Calculated properties

When rhombohedral SnGe$_3$C$_6$ in #160 is calculated with r2SCAN meta-GGA, the ΔH$_f$ is 1.1 eV per atom.

We ran r2SCAN meta-GGA on orthorhombic Pt$_3$Rh$_4$ in #44 (remark: doubtful: it includes the strain energy of another functional's geometry) and found that its ΔH$_f$ is 0.0 eV per atom.

When tetragonal Ga$_2$ZnCo$_9$ in #123 (-4.5% biaxial strain in the (001) plane, other dimensions held) is calculated with r2SCAN meta-GGA, the net spin moment is 1.1 μB/atom.

We ran DFT (PBEsol) on tetragonal In$_2$CaSb in #123 (remark: doubtful) and found that its average electron speed at the Fermi level is 7.539 10⁵ m/s.

We ran DFT (PBEsol) on MgGa6Al in P4/mmm (at 7.5 GPa) and found that its average volume per atom is 16 Å^3/atom.

When rhombohedral GaCaSbS in #160 is calculated with DFT-LDA, the calculated band gap E$_g$ is 0.5 eV.

When rhombohedral Cu$_5$Ag$_2$ in #166 is calculated with BEEF-vdW, the calculated band gap E$_g$ is 0.0 eV.

We ran PET-MAD-S 1.6+D3(BJ) (machine-learned potential) on triclinic C$_3$H$_3$N$_7$O$_3$ in #2 (+1.6% biaxial strain in the (100) plane, other dimensions held) and found that its strain energy per atom is 0.492 meV/atom and its mean in-plane normal stress in the tension-positive convention is 0.413 GPa.

We ran GAM on cubic Cs$_2$SiH$_6$ in #225 (+2% uniaxial strain along [001], other dimensions held) and found that its strain energy per atom is 0.373 meV/atom and its axial stress under uniaxial loading (tensile positive) is 0.513 GPa.

We ran PBEsol+SOC on Ca6Pt2Au in P-31m and found that its calculated band gap E$_g$ is 0.0 eV.

We ran rVV10 on triclinic C$_{10}$H$_8$Br$_2$Cl$_2$N$_2$Pt in #2 and found that its conduction-band effective mass is 2.93 m0.

We ran DFT-LDA on tetragonal Ga$_3$Cu$_3$SiSe$_8$ in #81 and found that its calculated minimum vertical band gap is 0.707 eV.

When rhombohedral HfPbLa$_2$O$_6$ in #146 is calculated with SevenNet-0 (machine-learned potential), the bulk modulus B is 90 GPa.

When monoclinic CdMgCs$_4$Ge$_2$ in #12 is calculated with r2SCAN meta-GGA, the ΔH$_f$ is -0.2 eV per atom.

When M'-yttrium orthotantalate in #13 (+2.4% shear strain between [100] and [010]) is calculated with rev-vdW-DF2, the calculated minimum vertical band gap is 4.511 eV. Experiment gives unstrained YTaO4 (C2/c) a band gap of 5.0 eV (transmittance).

We ran PBEsol+DMFT on cubic NiSrBaSbO$_6$ in #216 and found that its largest long-lived d-shell local moment in the paramagnetic state is 0.658 μ_B, its maximum equal-time d-shell moment is 1.386 μ_B and its effective mass enhancement is 2.400.

When tetragonal Mg$_2$Na$_2$AsP in #115 is calculated with r2SCAN meta-GGA, the ΔH$_f$ is -0.7 eV per atom.

We ran r2SCAN meta-GGA on orthorhombic MgCaSrPAs in #36 (+3.6% biaxial strain in the (100) plane) and found that its conduction-band effective mass is 0.41 m0.

We ran DFT (PBEsol) on monoclinic TlKGe$_2$H$_6$ in #6 and found that its transverse wave speed c$_T$ in a polycrystalline solid is 1.200 km s⁻¹ and its Debye temperature from elastic constants is 158.8 K.

When CN2OSe2 in P212121 (at 1 GPa) is calculated with r2SCAN+D3(BJ), the hole conductivity effective mass (directional harmonic mean) is 2.848 m0.

When tetragonal CoCr$_8$ in #139 (+1.5% biaxial strain in the (001) plane) is calculated with PBEsol+DMFT, the largest long-lived d-shell local moment in the paramagnetic state is 0.897 μ_B, the maximum equal-time d-shell moment is 2.004 μ_B and the effective mass enhancement is 1.766.

When trigonal Fe$_2$S$_3$ (iron sesquisulfide) in #163 is calculated with DFT (PBEsol), the ΔH$_f$ is -0.5 eV per atom.

We ran MS0 on rhombohedral Au$_2$Nb$_3$Ti$_3$ in #155 and found that its average volume per atom is 17 Å^3/atom.

We ran DFT (PBEsol) on Sr2AuO2I in R-3m and found that its density is 6.063 g/cm^3, its avg. NN distance r$_{NN}$ is 2.378 Å, its cell parameter a is 4.095 Å, its unit-cell parameter c is 30.05 Å and its average distance from the Au site to its 2 nearest neighbors is 1.997 Å.